DFT results

When intermetallic Fe5Co4Pt in P4/mmm, #123 is calculated with WC (remark: doubtful: it includes the strain energy of another functional's geometry), the formation energy per atom is -0.06 eV/atom.
When hafnium ruthenium vanadium nitride (Hf2Ru2VN5) in I4/mmm, #139 is calculated with DFT-PBEsol, the formation energy per atom is -0.84 eV/atom.
We ran DFT (LDA) on NaSr2CBr in P4mm (remark: doubtful: it includes the strain energy of another functional's geometry) and found that its formation energy per atom is -0.26 eV/atom.
When Cu2ZnSiSe4 in P-3m1 is calculated with PBE+D3(BJ), the formation energy per atom is -0.01 eV/atom.
When Hg3SiTe in Pmmm, #47 is calculated with DFT (LDA), the formation energy per atom is 0.12 eV/atom.
When RbCuH2O2 in C2, #5 is calculated with DFT-PBEsol, the formation energy per atom is -0.97 eV/atom.
When lithium bismuth chloride (LiBiCl4) in C2/m, #12 is calculated with MACE-MPA-0+D3(BJ) (machine-learned potential), the formation energy per atom is -1.46 eV/atom.
We ran PBE+D3(BJ) on Nb2Mo2SSe7 in P3m1 and found that its formation energy per atom is -0.80 eV/atom.
When tin beryllium selenide (SnBeSe2) in R-3m, #166 is calculated with MACE-MPA-0 (machine-learned potential), the formation energy per atom is -0.27 eV/atom.
When Pb2Ti2P3Cl3 in P-6m2, #187 is calculated with vdW-DF-C09 (remark: doubtful: it includes the strain energy of another functional's geometry), the formation energy per atom is -0.86 eV/atom.
We ran DFT-r2SCAN on bismuth gallium sulfide (BiGaS3) in R3c, #161 (remark: doubtful: it includes the strain energy of another functional's geometry) and found that its formation energy per atom is -0.49 eV/atom.
We ran PET-OMAD-S (machine-learned potential) on Cu2GaBTe4 in I-4, #82 and found that its formation energy per atom is -0.01 eV/atom.
When ZrPt3Si3Ge in Pm, #6 is calculated with vdW-DF-cx (remark: doubtful: it includes the strain energy of another functional's geometry), the formation energy per atom is -0.53 eV/atom.
We ran MACE-MPA-0 (machine-learned potential) on Ba2Sn2Se3Te3 in Cm, #8 (remark: doubtful: it relaxed to a cell whose proportions differ from the given one's by over 8%) and found that its formation energy per atom is -0.84 eV/atom.
When manganese rhodium cobalt germanide (Mn2RhCoGe2) in P-6m2, #187 is calculated with DFT-r2SCAN (remark: doubtful: it includes the strain energy of another functional's geometry), the formation energy per atom is -0.27 eV/atom.
When In3Ga5TeSe7 in Cm, #8 is calculated with MACE-MPA-0+D3(BJ) (machine-learned potential), the formation energy per atom is -0.52 eV/atom.
We ran DFT-r2SCAN on Cs2CuAlBr6 in Fm-3m and found that its formation energy per atom is -1.48 eV/atom.
We ran MACE-MPA-0 (machine-learned potential) on rubidium yttrium tin oxide (RbYSn2O6) in I-42m, #121 and found that its formation energy per atom is -2.14 eV/atom.
We ran DFT-r2SCAN on ZrGeO4 in I-4m2, #119 and found that its formation energy per atom is -2.63 eV/atom.
We ran DFT-PBEsol on hafnium cobalt silicide (HfCo2Si2) in I4/mmm, #139 (remark: doubtful: it includes the strain energy of another functional's geometry) and found that its formation energy per atom is -0.83 eV/atom.
In experiments on YOs2 (P63/mmc), the formation enthalpy is -74.4 kJ/mol (powder, direct synthesis calorimetry at 1473 K). We ran DFT-PBEsol on C14 YOs2 in P63/mmc, #194 and found that its formation energy per atom is -0.28 eV/atom.
When GaNbSe2Te2 in P-6m2, #187 is calculated with rev-vdW-DF2, the formation energy per atom is -0.25 eV/atom.
When SnGe2O6 in C222, #21 is calculated with SevenNet-l3i5 (machine-learned potential), the formation energy per atom is -1.45 eV/atom.
We ran SCAN on Bi3Se2S in P-3m1 (remark: doubtful: it includes the strain energy of another functional's geometry) and found that its formation energy per atom is -0.08 eV/atom.